(100) Mg₂HfO₄ surface (space group C2/m), 5.3 Å thick layer by PBEsol => ionization energy 6.1 eV
Ag₂BrI (space group P6₃mc), freestanding sheet, 3 monolayers by LDA (remark: doubtful) => ionization energy 6.2 eV
(112̄0) zinc monoselenide surface (space group R3m), 8.0 Å thick layer by HSEsol => ionization energy 6.5 eV; vs expt.: ZnSe (F-43m): ionisation energy = 6.82 eV (vacuum-cleaved surface)
NbS₂H (space group R3m), freestanding sheet, 1 ML by r2SCAN => ionization energy 6.9 eV
(112̄0) YLuO₃ surface (space group R3c), 11.4 Å thick layer by r2SCAN => ionization energy 5.8 eV
(010) BaCuBiTe₃ surface (space group P2₁/m), 4.4 Å thick layer by r2SCAN => ionization energy 4.5 eV
(112̄0) Cd₄HgS₄Se surface (space group R3m), 8.3 Å thick layer by N12 => ionization energy 5.7 eV
SrTiO3 (space group P21/m), (010) surface, 3.8 Å film by WC => ionization energy 4.9 eV; vs expt.: SrTiO3 (cubic perovskite, Pm-3m): ionisation energy = 7.5 eV ((001) face, photoelectron spectroscopy)
(010) Ge₅Si surface (space group P2₁/m), H-terminated 6.0 Å slab by LDA => ionization energy 4.7 eV
(112̄0) CsCrVCl₆ surface (space group P312), 6.2 Å thick layer by PBEsol => ionization energy 5.0 eV
YHBrI (space group R3m), sheet, 3 layers by r²SCAN+D3(BJ) (remark: doubtful) => ionization energy 6.6 eV
(100) Ga₃Al₂P₅ surface (space group Imm2), 7.7 Å thick layer by HSEsol => ionization energy 6.1 eV
(101̄0) In₅AlAs₆ surface (space group P31m), 19.1 Å thick layer by r²SCAN+D3(BJ) => ionization energy 5.1 eV
(001) Na₄SnSe₄ surface (space group P4̄2₁c), 10.9 Å thick layer by PBEsol+D3(BJ) => ionization energy 5.6 eV
Ba3Lu2O6 (space group I4/mmm), (101) surface, 12.6 Å film by PBEsol => ionization energy 4.1 eV
(110) Y₃CuO₆ surface (space group P1̄), 11.5 Å thick layer by r²SCAN+D3(BJ) => ionization energy 5.8 eV